DFT results

| Crystal | Space group | System | Theory | Remark | Result | measured |
|---|---|---|---|---|---|---|
| Hg3SeTe2 | C222 | on the lattice of Cd3SeTe2 | r2SCAN | - | ⟨dNN⟩ 2.789 angstrom; average of the 4 shortest interatomic distances from the Hg site 2.812 angstrom | - |
| tetragonal intermetallic Fe8Co7Ni | P4/mmm | - | vdW-DF-cx | doubtful: it includes the strain energy of another functional's geometry | formation energy from the elements 0.0 eV per atom | - |
| tetragonal ordered InAs0.5Sb0.5 | P-4m2 | - | r2SCAN | - | average volume per atom 32 Å3/atom | - |
| Cu2VSiO5 | P21 | - | r2SCAN | - | magnetic moment 0.2 Bohr magnetons per atom | - |
| trigonal platinum bismuth telluride Pt2Bi2Te5 | P-3m1 | - | PBEsol | - | calculated bandgap energy 0.0 eV | - |
| trigonal GaNO4 | P3_121 | - | LDA | - | directional harmonic mean hole mass ⟨1/mh*⟩⁻¹ 2.519 m0 | - |
| trigonal ordered Ga0.5Al0.5Sb | P3m1 | - | PBEsol | - | polycrystalline shear modulus in the Voigt-Reuss-Hill approximation 29.06 GPa; VRH Young's modulus 73.66 GPa; elastic stiffness coefficient c11 96.07 GPa; elastic stiffness coefficient c12 35.12 GPa; elastic stiffness coefficient c13 25.14 GPa | - |
| ferroelectric NaNO2 | - | - | PBEsol | - | volumetric mass density 2.159 g/cm3; ⟨dNN⟩ 1.566 angstrom; unit-cell edge length a 3.550 angstrom; lattice parameter b 5.417 angstrom; unit cell dimension c 5.519 angstrom; average of the 7 shortest interatomic distances from the Na site 2.493 angstrom | density 2.1 g/cm³ (300 K), a = 3.665, b = 5.358, c = 5.67 Å (diffraction, on the paper's own axes) |
| tetragonal potassium ruthenium molybdenum oxide K2RuMoO6 | P4/mmm | - | PET-OMat-S (machine-learned potential) | - | average volume per atom 12 Å3/atom | - |
| hexagonal zirconium iron germanide ZrFe6Ge6 | P6/mmm | - | PBE | - | formation energy from the elements -0.3 eV per atom | - |
| trigonal barium tin ruthenium oxide Ba3Sn2RuO9 | P-3m1 | - | PBEsol | - | unit-cell edge length a 5.775 angstrom; unit cell dimension c 7.081 angstrom; volumetric mass density 7.262 g/cm3; ⟨dNN⟩ 2.195 angstrom | - |
| ZrNb3C4 | R-3m | +3% biaxial strain in the (0001) plane, other dimensions held | PBE | - | density of electronic states g(E) within roughly 0.2 eV on either side of the Fermi level 0.366 states/eV per atom; energy relative to the unstrained structure 40.52 meV/atom; mean in-plane normal stress in the tension-positive convention 17.58 GPa | - |
| orthorhombic ordered Hf0.25Ti0.75O2 | Cmmm | (010)-plane biaxial strain: +4.5% | PET-OMat-S (machine-learned potential) | - | energy relative to the unstrained structure 72.24 meV/atom; mean in-plane normal stress in the tension-positive convention 20.82 GPa | - |
| Pb2SnTiO6 | P21/c | -1.5% biaxial strain in the (001) plane | PET-OMAD-S (machine-learned potential) | - | energy relative to the unstrained structure 5.437 meV/atom; mean in-plane normal stress in the tension-positive convention -4.671 GPa | - |
| Ti2Si3C5 | R3m | - | MACE-MPA-0 (machine-learned potential) | - | average volume per atom 12 Å3/atom | - |
| HfWZr2Si4 | Pm | - | PBEsol | - | density of electronic states g(E) within roughly 0.2 eV on either side of the Fermi level 0.489 states/eV per atom | - |